## tetragonal yttrium orthoniobate, +2.4% biaxial strain in the (001) plane, other dimensions held
PBE0 results
calculated min. direct gap: 6.288 eV
experiment: unstrained YNbO4 (C2/c): band gap 4.1 eV (powder, absorption edge and luminescence excitation)